Cr3P (I-4): calculated and measured properties

Formation energy
- measured: -184.2 kJ/mol, or -0.4774 eV/atom (formation enthalpy, powder, 298.15 K, Knudsen effusion and DSC)
- measured: -184 kJ/mol, or -0.477 eV per atom (formation enthalpy, give or take 0.017, at 298 K, from vapour pressures by Knudsen effusion)
- calculated, PBEsol: -0.41 eV/atom
- calculated, r²SCAN: -0.255 eV/atom

Density
- measured: 6.1 g/cm³ (tetragonal)
- measured: 6.2 g/cm³ (tetragonal)
- calculated, PBEsol: 6.92 g/cm³
- calculated, r²SCAN: 6.01 g/cm³